{"formula": "CoTe₂", "sg": "P3̄m1", "xc": "PBEsol", "resistivity ρ at 300 K [μΩ cm]": 22.8}
{"formula": "RbCs₂I₃", "sg": "P3̄m1", "xc": "MACE-MPA-0 (machine-learned potential)", "elastic stiffness c44 [GPa]": 6.67, "Hill-averaged Poisson ratio": 0.299, "v_L (polycrystal) [km/s]": 2.185, "S-wave velocity of the polycrystalline material [km/s]": 1.170, "Debye temperature Θ_D from the average sound velocity [K]": 101.6}
{"formula": "In₄NAs₃", "sg": "P3m1", "case": "under an applied pressure of 3 GPa", "xc": "HISS", "computed E_gap [eV]": 0.00}
{"formula": "InCaNaF₆", "sg": "P3", "xc": "r²SCAN", "density [g/cm^3]": 4.662, "average nearest-neighbour interatomic distance [Å]": 2.251, "unit-cell parameter a [Å]": 5.898, "unit-cell edge length c [Å]": 3.451, "average distance from the In site to its 9 nearest neighbors [Å]": 2.253}
{"formula": "Ti₂TaCN₂", "sg": "Cm", "xc": "PBEsol+DMFT", "max. long-lived d moment (PM state) [Bohr magnetons]": 0.219, "largest equal-time local magnetic moment of any d shell [Bohr magnetons]": 1.447, "mass enhancement factor": 1.178}
{"formula": "V₂Mg₂IBr₇", "sg": "Cm", "xc": "r²SCAN+D3(BJ)", "remark": "not the ground state", "density [g/cm^3]": 4.273, "average nearest-neighbour interatomic distance [Å]": 2.661, "unit-cell parameter a [Å]": 12.72, "lattice parameter b [Å]": 7.696, "unit-cell edge length c [Å]": 9.168, "cell angle beta (conventional cell) [degrees]": 133.6}
{"formula": "Ba5P4", "sg": "Cmce", "case": "-1.5% biaxial strain in the (001) plane", "xc": "PBEsol", "remark": "doubtful", "static dielectric constant ε_0": 26.2}
{"formula": "InHg₂AgSe₄", "sg": "I4̄2m", "xc": "HSE06", "cell volume per atom [Å³ per atom]": 28.9}
{"formula": "Nb₂Ca₂O₇", "sg": "C2/m", "xc": "r²SCAN", "cell volume per atom [Å³ per atom]": 16.0, "experimental value": "Nb2Ca2O7 (Pna21): volume 12.72 Å³/atom (diffraction)"}
{"formula": "Si2C", "sg": "I-4m2", "xc": "rSCAN", "cell volume per atom [Å³ per atom]": 13.0}
{"formula": "Rb₃Cs₃Cl₂Br₄", "sg": "C2", "xc": "MACE-MPA-0 (machine-learned potential)", "S-wave velocity of the polycrystalline material [km/s]": 1.342, "Debye temperature Θ_D from the average sound velocity [K]": 126.1}
{"formula": "Y₂CdSiO₆", "sg": "R3̄", "xc": "AM05", "remark": "doubtful", "hole eff. mass (directional harmonic avg.) [mₑ]": 2.148}